DFT results

Task: estimate the PBEsol result for Co₇Mo₃Ti₃ (R3m) (-0.75% biaxial strain in the (11-20) plane).
Answer: DOS within ~0.4 eV of EF 1.333 states/eV per atom, elastic strain energy 1.997 meV atom⁻¹ and mean in-plane stress σ∥ (positive = tensile) -3.567 GPa

Task: estimate the PBEsol result for Co₆Ge₃Si₃Zr (P6̄m2) (remark: doubtful: the average over energy may be far from the value at the Fermi level itself, and can even change the other way).
Answer: DOS within ~0.4 eV of EF 0.688 states/eV per atom

Task: estimate the PBE result for Co₇CuNb₄ (P2/m) (+1.5% uniaxial strain along [001], other dimensions held).
Answer: DOS within ~0.4 eV of EF 1.554 states/eV per atom, elastic strain energy 2.937 meV atom⁻¹ and axial stress under uniaxial loading (tensile positive) 4.809 GPa

When Ge6Mn6Sc (P6/mmm) is measured, the ordered moment is 1.94 μB (for Mn, 300 K, neutron powder diffraction).
Task: estimate the PBEsol result for Ge₆Mn₆Sc (P6/mmm).
Answer: DOS within ~0.4 eV of EF 0.561 states/eV per atom, spin polarization near the Fermi level 8.58 % and largest local magnetic moment (spin contribution) 2.043 μB

Task: estimate the PBE result for Ni₂RuSi₈Ti (Cmmm) (at 8 GPa).
Answer: DOS within ~0.4 eV of EF 0.298 states/eV per atom

Q: What does r2SCAN give for O₄RuTi (P4̄2₁m) (-0.5% biaxial strain in the (100) plane)?
A: The DOS within ~0.4 eV of EF is 0.479 states/eV per atom, the elastic strain energy is 0.400 meV atom⁻¹ and the mean in-plane stress σ∥ (positive = tensile) is -1.095 GPa.

Task: estimate the TPSS result for Pd2SeS3 (Pc) (+1.6% biaxial strain in the (001) plane).
Answer: DOS within ~0.4 eV of EF 0.158 states/eV per atom

Task: estimate the r2SCAN result for Ti5SnN6 (C2/m) (+3% biaxial strain in the (001) plane).
Answer: DOS within ~0.4 eV of EF 0.516 states/eV per atom

Q: What does r2SCAN give for RuS₄W (P2₁/c) (at 5 GPa)?
A: The DOS within ~0.4 eV of EF is 0.566 states/eV per atom.

Task: estimate the PBEsol+D3(BJ) result for CuO (P63/mmc) (remark: doubtful).
Answer: DOS within ~0.4 eV of EF 0.941 states/eV per atom

Task: estimate the PBE+D3(BJ) result for Mo₂Se₇Ta₂Te (P3m1).
Answer: DOS within ~0.4 eV of EF 0.365 states/eV per atom, polycrystalline shear modulus in the Voigt-Reuss-Hill approximation 31.62 GPa, aggregate Young's modulus Y (VRH) 78.99 GPa, elastic modulus C11 163.1 GPa, elastic modulus C12 45.46 GPa and elastic modulus C13 12.36 GPa

Task: estimate the PBE result for HfSi₈Ti₃Zr₄ (Pm) (-0.75% biaxial strain in the (001) plane).
Answer: DOS within ~0.4 eV of EF 0.357 states/eV per atom, elastic strain energy 1.874 meV atom⁻¹ and mean in-plane stress σ∥ (positive = tensile) -2.384 GPa